Q: What does r2SCAN meta-GGA give for La2Rh4P3 [P-62m]?
A: The mean atomic volume is 17.4 Å³/atom.

Task: estimate the r2SCAN meta-GGA result for BaSr4O5 [C2/m].
Answer: mean atomic volume 18.0 Å³/atom

Task: estimate the r2SCAN meta-GGA result for Sc5Si6 [Cmmm].
Answer: mean atomic volume 17.8 Å³/atom

Q: What does r²SCANh give for YBi24Ga7O48 [Cm]?
A: The mean atomic volume is 15.6 Å³/atom.

Task: estimate the HSE06 hybrid DFT result for CdThMo3O12 [P63/m].
Answer: mean atomic volume 16.1 Å³/atom
In the lab, it shows a volume of 15.54 Å³/atom (diffraction).

Q: What does r²SCAN+rVV10 give for Na4Ba3As4 [Immm]?
A: The mean atomic volume is 27.5 Å³/atom.

Task: estimate the r²SCAN+rVV10 result for Bi3SbTe6 [R3m].
Answer: mean atomic volume 34.7 Å³/atom

Q: What does r²SCAN+rVV10 give for tin monosulfide (SnS) [Pmn21]?
A: The mean atomic volume is 26.6 Å³/atom.
In the lab, SnS (Pnma) shows a volume of 24.54 Å³/atom (diffraction).

Task: estimate the r²SCAN+rVV10 result for K2Pb2Te3 [I213].
Answer: mean atomic volume 35.4 Å³/atom

Task: estimate the r²SCAN+rVV10 result for Sr2Cd6Sn3 [P-62m].
Answer: mean atomic volume 26.9 Å³/atom

Task: estimate the r2SCAN meta-GGA result for Sc2AgSe [P63/mmc].
Answer: mean atomic volume 21.2 Å³/atom

Q: What does r2SCAN meta-GGA give for Y2Zn7Al [P4mm]?
A: The mean atomic volume is 17.9 Å³/atom.